Simulation summary

cubic perovskite barium zirconium oxide / PBE / lattice parameter a 4.227 Å / ρ 6.079 g/cc / average nearest-neighbour interatomic distance 2.289 Å / mean interatomic distance between barium and its 12 nearest neighbouring atoms 2.989 Å; vs observed: a = 4.195 Å (cubic perovskite, powder, XRD Rietveld refinement), density 6.26 g/cm³ (cubic, theoretical density)